| crystal | space group | system | functional | remark | result | measured |
|---|---|---|---|---|---|---|
| NbMo (B2) evaluated at 0.28 on the Mo-richness scale | - | - | Our DFT code (PBE, five facets) | - | mean surface energy 2.33 J/m²; spread of the work function 337 meV; mean surface stress 1.75 N/m | - |
| NiZr2 | I4/mmm | - | DFT-r2SCAN | - | density 7.22 g/cm³; energy above competing phases 70 meV/atom; cohesive energy 5.58 eV/atom; states at Fermi level 0.83 per eV per atom | NiZr2 (I4/mcm): density 7.234 g/cm³ (single crystal, 293 K) |
| Al-doped 4H-SiC (N_Al = 10^17 cm⁻³, T_growth = 1400 °C, anion share = 0.7) | - | - | VASP (PBEsol) | - | log10 of the holes per cm³ 16.73; supersaturation -1.34 eV | - |
| ZrO2: monoclinic ZrO2 with 2 O, 1 Si and 1 H added, and 1 Zr removed, in charge state −1, structure 015c2c | - | - | DFT-r2SCAN | - | energy from the start -1.89 eV | - |
| Bi2CdO6 | P-31m | - | DFT-r2SCAN | - | volume 14 Å³/atom | Bi2CdO6 (P321): volume 13.93 Å³/atom (diffraction) |
| GaSb, doped with 10^20.3 cm⁻³ Cd, grown at 700 °C with anion share 0.8 | - | - | VASP (PBEsol with hybrid band edges) | - | log10 of the holes per cm³ 20.28; log10 of the solubility per cm³ 19.97; supersaturation 0.175 eV | - |
| TiCrO5 | C2/c | - | DFT-HSE06 | - | theoretical least direct gap 2.93 eV | - |
| ThNa2H6 | P-62m | - | DFT-r2SCAN | - | formation energy -0.4 eV/atom | - |
| Y3H5Se | P4/nmm | - | r²SCAN+rVV10 | - | formation energy -1.1 eV/atom | - |
| Ni12RaB6 | Cmc2_1 | - | DFT-r2SCAN | - | formation energy -0.3 eV/atom | - |
| Tl2ZrBr6 | P4/mnc | - | DFT-HSE06 | - | theoretical least direct gap 3.68 eV | - |
| Ac3Ir7B2 | R-3m | - | DFT-r2SCAN | - | theoretical band gap 0.0 eV | - |
| sulvanite-type copper vanadium selenide | - | neutral Se vacancy | r²SCAN+rVV10 | - | change of the net moment by a vacancy 0.00 μB | - |
| BaKAs | F-43m | - | DFT-HSE06 | - | theoretical least direct gap 1.95 eV | - |
| H\|Si5\|H at +1.5% strain with 8×10¹² holes per cm² | - | - | Our DFT code (LDA, charged gate) | - | Stark shift of the gap -47 meV | - |
| Rh2SrSb2 | I4/mmm | - | r²SCAN+rVV10 | - | volume 22 Å³/atom | - |
| Pd2CsSi2 | I4/mmm | - | r²SCAN+rVV10 | - | formation energy -0.3 eV/atom | - |
| sodium hexachlorotitanate(IV) | P-31m | - | r²SCAN+rVV10 | - | density 2.28 g/cm³; energy above competing phases 23 meV/atom; cohesive energy 3.67 eV/atom | - |
| MoS2: monolayer MoS2 with 1 C and 1 H added, and 3 S removed, structure a380be | - | - | Our DFT code (PBEsol) | - | energy from the start 0.87 eV | - |
| InSr3P3 | Pnma | - | DFT-HSE06 | - | theoretical band gap 1.4 eV | - |
| ScNaS2 | R-3m | - | DFT-r2SCAN | - | magnetic moment 0.0 μB/atom | - |
| BN: monolayer hexagonal BN with 3 C and 1 O added, and 3 B removed, structure 185332 | - | - | Our DFT code (PBEsol) | - | energy from the start -4.05 eV | - |
| PtSi53 | R3m | - | DFT-r2SCAN | - | density 2.57 g/cm³; cohesive energy 4.68 eV/atom; states at Fermi level 0.117 per eV per atom | - |
| InLa4 | I4/m | - | r²SCAN+rVV10 | - | formation energy -0.3 eV/atom | - |
| Pb3Y5(10-10) slab | P6_3/mcm | - | DFT-PBE | - | work function 4.1 eV | - |
| ordered ThNBr0.5Cl0.5 | P4mm | - | DFT-r2SCAN | - | formation energy -2.3 eV/atom | - |
| BiSF | I4/m | - | DFT-r2SCAN | - | volume 26 Å³/atom | - |
| GaSb with 40% AlSb, doped with 10^19.33 cm⁻³ Ge, grown at 700 °C with anion share 0 and 10^−3 bar of hydrogen, annealed at 350 °C | - | - | VASP (PBEsol with hybrid band edges) | in holes, at the solubility limit | log10 of the doping limit per cm³ 19.95 | - |
| BiBeHf | Cmcm | - | r²SCAN+rVV10 | - | theoretical band gap 0.0 eV | - |
| WS2:Nb ([Nb] = 10^19.5 cm⁻³, growth temperature 700 °C, anion share 0.7) | - | - | VASP (PBEsol) | - | log10 of the holes per cm³ 18.99; supersaturation -0.582 eV | - |
| Sn2EuSb2 | P-3m1 | - | r²SCAN+rVV10 | the magnetic order is undecided | magnetic moment 0.0 μB/atom | - |
| Fe2La3H13 | R3m | - | DFT-r2SCAN | - | density 4.58 g/cm³; energy above competing phases -2 meV/atom; cohesive energy 3.34 eV/atom | - |